We ran PET-MAD-S 1.6 (machine-learned potential) on LaIrGe3 (space group #107) and found that its volume is 19.9 Å³/atom.
When Hf2SSe2Te (space group P3m1) (+2.4% biaxial strain in the (0001) plane) is calculated with PBE+D3(BJ), the volume is 25.4 Å³/atom.
We ran PET-OMat-S (machine-learned potential) on Nb2Ru3Co3 (space group #115) ([100] axis strained uniaxially by -1%) and found that its volume is 13.5 Å³/atom.
We ran PBE on Ag3SI (space group #155) and found that its volume is 24.8 Å³/atom. Experiment gives Ag3SI (R3) a volume of 23.06 Å³/atom (diffraction).
When ordered Sc0.5Al0.5N (space group #156) is calculated with SevenNet-0 (machine-learned potential), the volume is 12.5 Å³/atom.
We ran PBE on TiTaCSi (space group R3m) (at 4.5 GPa) and found that its volume is 13.3 Å³/atom.
When CuGaAsCl (space group #24) is calculated with MACE-MPA-0 (machine-learned potential) (remark: doubtful: it relaxed to a cell whose proportions differ from the given one's by over 8%), the volume is 23.3 Å³/atom.
When Ag2CuBi (space group Fm-3m) (at 8 GPa) is calculated with PET-MAD-S 1.6 (machine-learned potential), the volume is 17.9 Å³/atom.
We ran PBE+D3(BJ) on SbVAs2F2 (space group #187) and found that its volume is 16.6 Å³/atom.
We ran PBEsol on In3GaAl2N6 (space group #156) ([0001] axis strained uniaxially by -1%) and found that its volume is 13.0 Å³/atom.
When LiH (space group #225) ([111] axis strained uniaxially by -0.8%) is calculated with PET-OMAD-S (machine-learned potential), the volume is 7.8 Å³/atom. When unstrained LiH (Fm-3m) is measured, the volume is 8.16 Å³/atom (diffraction).
When In4BPAs4 (space group #107) is calculated with PBE, the volume is 22.5 Å³/atom.